DFT results

NaAgCdS2 in P3m1 was studied in DFT-HSE06, where its volume equals 22.1 Å³/atom. Within v2-sregTM, Y$_{3}$PtZn$_{2}$ in P4/mmm, no. 123 is found to have a density of states within about 0.4 eV of the Fermi level of 0.653 states/eV per atom. Within DFT-HSE06, Ru$_{2}$NiPt$_{8}$Au in Pmm2, no. 25 ((2+2) SL) is found to have a calculated band gap of 0.00 eV. VRu$_{3}$ in Pm$\bar{3}$m, no. 221 was studied in MACE-MPA-0 (machine-learned potential), where its shear modulus (Hill average) equals 112.5 GPa, its Young's modulus (Hill average) equals 295.4 GPa, its elastic constant C11 equals 361.8 GPa, its elastic constant C12 equals 212.8 GPa, its elastic constant C44 equals 148.4 GPa and its highest zone-centre vibration of the computed cell equals 146.3 cm⁻¹. Within DFT-PBEsol, FeCoPt$_{6}$ in R$\bar{3}$m, no. 166 ((2+2) SL) is found to have a bulk modulus of 259 GPa. In experiments on YSi2 (P6/mmm), the volume is 17.53 Å³/atom (diffraction). Within HSE12s, tetragonal YSi$_{2}$ is found to have a volume of 19.0 Å³/atom. Within PBEsol0, RbScSeS in Pm, no. 6 ((3+3) SL) is found to have a calculated band gap of 3.22 eV. MgLaNdCoCd in Pmmm, no. 47 ((1+1) SL) was studied in DFT-PBEsol, where its volume equals 25.7 Å³/atom. Zr$_{2}$HfTiSi$_{4}$ in P2$_{1}$, no. 4 ((2+2) SL) was studied in DFT-r2SCAN, where its density of states within about 0.4 eV of the Fermi level equals 0.311 states/eV per atom. In the lab, Ta2Co (I4/mcm) shows a volume of 15.49 Å³/atom (diffraction). Within LAK, Ta2Co in I4/mcm is found to have a volume of 16.0 Å³/atom. Within AM05, Ti$_{2}$AgAu in Pmm2, no. 25 ((1+1) SL) is found to have a density of states within about 0.4 eV of the Fermi level of 1.254 states/eV per atom and a spin polarisation near the Fermi level of 3.29 %. Hf$_{2}$TaNbMn$_{4}$ in P4/mmm, no. 123 ((1+1) SL) was studied in DFT-r2SCAN, where its energy of formation equals -0.04 eV/atom.